Simulation summary

| crystal | space group | observed | functional | cell volume per atom [Å³/atom] |
|---|---|---|---|---|
| Na5Np3O12 | P-62m, #189 | - | r2SCAN+U | 13.8 |
| LaCeSi3 | Cmcm, #63 | - | r²SCAN | 22.6 |
| Zr3Ti2Al3 | P6_3/mcm, #193 | - | r²SCAN | 19.2 |
| Y3Pd2PtIn3 | P-62m, #189 | - | r²SCAN | 21.8 |
| Na6FeS4 | P63mc | - | r²SCAN | 21.4 |
| TlMo6Se8 | R-3, #148 | - | r²SCAN | 22.2 |
| PdSnTe | Pca21 | - | r²SCAN | 23.6 |
| CuAu6In | Amm2, #38 | - | r²SCAN | 17.3 |
| AgAlSn | P-1, #2 | - | r²SCAN | 20.5 |
| ordered CaCu2As1.5P0.5 | P-4m2, #115 | - | r²SCAN | 17.1 |
| Ba3PtAg2 | P2/m, #10 | - | r²SCAN | 36.0 |
| LiU2O6 | Pnn2, #34 | - | r2SCAN+U | 14.3 |
| Y2Ag2Al | Immm | - | r²SCAN | 22.8 |
| Sr2CaSn2 | P4/mbm, #127 | - | r²SCAN | 35.4 |
| Ca2BiF2 | I4/mmm, #139 | - | r²SCAN | 20.3 |
| Cs2NiPuO6 | P-3m1, #164 | - | r2SCAN+U | 19.4 |
| Na4Sc3VTe8 | R-3m, #166 | - | r2SCAN+rVV10 | 27.9 |
| TbMo2SbO9 | C2/c | - | r²SCAN | 15.7 |
| Tl2PaTaO6 | Fm-3m, #225 | - | r²SCAN | 14.9 |
| CaLa6Sc | P4/mmm | - | r²SCAN | 37.4 |
| BaRu3Sn6 | Cmcm, #63 | - | r²SCAN | 23.9 |
| Cs5U2S4AtCl8 | Immm, #71 | - | r2SCAN+rVV10 | 34.0 |
| Ba2NiOsO6 | P-3m1, #164 | volume = 13.36 Å³/atom (diffraction) | r2SCAN+U | 13.4 |
| SrBi2As2 | R-3m | - | r2SCAN+rVV10 | 30.1 |
| Ag3ZnF7 | Cm, #8 | - | r²SCAN | 13.6 |
| Cs3GeSe3 | C2/m, #12 | Cs3GeSe3 (C2/c): volume = 37.58 Å³/atom (293 K, diffraction) | r2SCAN+rVV10 | 38.1 |
| NaHgPaCl6 | P-31c, #163 | - | r2SCAN+rVV10 | 36.5 |
| Ca3Au2Ga4 | C2/m, #12 | - | r²SCAN | 21.5 |
| MoRu3 | Pmmn, #59 | - | r²SCAN | 14.0 |
| CuAu6Sn | P4/mmm | - | r²SCAN | 17.6 |
| Ru4Pt3 | I4/mmm | - | r²SCAN | 14.3 |
| Ta2WB2 | P4/mbm, #127 | - | r²SCAN | 12.2 |